Ge₂Si₂TaTi₃ in Pmmm, #47, neutral vacant Ta site (Vac(Ta)), 32-site supercell, all Δμ = 0 relative to the elemental phases by DFT-PBE -> defect formation energy 0.98 eV
MgS₅Zn₄ in Imm2, #44, (100) slab, 5.7 Å thick film by DFT (r2SCAN) -> mean distance to the nearest neighbour 2.287 Å, distance between the film's outermost nuclei 4.141 Å, shortest distance between two atoms 2.247 Å
cubic palladium diselenide by DFT-PBEsol -> density of states within about 0.4 eV of the Fermi level 0.573 states/eV per atom
Bi₂Ni in C2/m, #12 by SevenNet-0 (machine-learned potential) -> volume 23.9 Å³ per atom
Mg3ZnS4 in P-6m2 by DFT-PBEsol -> theoretical smallest direct gap 1.619 eV
AlInO₃ in P6₃/mmc, #194, neutral vacant Al site (Vac(Al)), simulation box of 30 atoms by DFT-PBEsol -> mean outward shift of the defect site's first shell of neighbours 0.190 Å, largest shift of a host atom 0.238 Å
Mo2STe3 in P3m1, neutral Mo vacancy (next to 3 S and 3 Te), 24-atom cell, from the pure elements by PET-OMat-S (machine-learned potential) (remark: doubtful: it includes the strain energy of another functional's geometry) -> defect formation energy 3.42 eV
HfSTe, neutral vacant Te site (Vac(Te)) in a sheet, biaxial strain ε_∥ = +2.4%, cell size 36 atoms, pure-element references by PET-MAD-S 1.6 (machine-learned potential) -> defect formation energy 1.90 eV
F₆KNiRb in F4̄3m, #216 by SevenNet-l3i5 (machine-learned potential) -> bulk modulus 19 GPa
wurtzite mercury(II) sulfide, (112̄0) slab, 8.3 Å thick film by DFT-PBEsol -> theoretical band gap 0.94 eV [measured: bulk HgS (red HgS, P3121): band gap = 2.1 eV]
N₇Sc₄Y₃ in R3m, #160 by PET-OMat-S (machine-learned potential) -> bulk modulus 173 GPa
N₂OSiTi in Cc, #9, neutral vacant Si site (Vac(Si)), simulation box of 30 atoms by PBE0 -> theoretical gap between filled and empty levels 2.772 eV
CeIr2P2 in P4/nmm, (100) surface, 6.2 Å film by DFT-PBEsol -> mean distance to the nearest neighbour 2.463 Å, distance between the film's outermost nuclei 4.530 Å, shortest distance between two atoms 2.274 Å
CuLaOSb in P4/nmm, #129, (100) slab, 6.1 Å thick film by PW91 -> density of states within about 0.2 eV of the Fermi level 0.138 states/eV per atom
WMoS2Te2 in P3m1, P substituting for S (next to 3 W), 25% P by hybrid DFT (HSE06) -> theoretical gap between filled and empty levels 0.000 eV
CuPt-ordered AsGa₂P by DFT (LDA) -> volume 20.8 Å³ per atom
Al₅CuS₈ in F4̄3m, #216 by DFT-PBE -> lattice constant a 10.02 Å
InSbSe₃ in R3m, #160 by DFT (LDA) -> volume 24.9 Å³ per atom
CGe₂Sn₃ in P3m1, #156 by DFT (r2SCAN) -> volume 24.4 Å³ per atom
Ge₅SiSn₂ in P3m1, #156, Sb-for-Sn substitution (Sb(Sn)) (next to 3 Ge and 1 Si), 1/8 substitution by DFT-PBE (remark: doubtful: it includes the strain energy of another functional's geometry) -> substitution energy 0.36 eV
AsHg₂I in R3m, #160, (112̄0) slab, 6.7 Å thick film by DFT (r2SCAN) -> theoretical band gap 1.87 eV
Ag₂GaInSe₄ in C2, #5, biaxially strained by +2.4% in the (110) plane by HSE06@PBE -> theoretical widest gap near the Fermi level 0.784 eV, theoretical gap between filled and empty levels 0.784 eV [measured: unstrained AgGa0.5In0.5Se2 (alloy, I-42d): band gap = 1.4 eV (optical transmission edge)]
CoC2N2S2 in C2/m, sheet, 1 layer by HSEsol -> net moment 0.14 μB per atom
As₃Ga₂In in Imm2, #44, (100) slab, 8.1 Å thick film by PBE0@PBE -> ionization potential 5.64 eV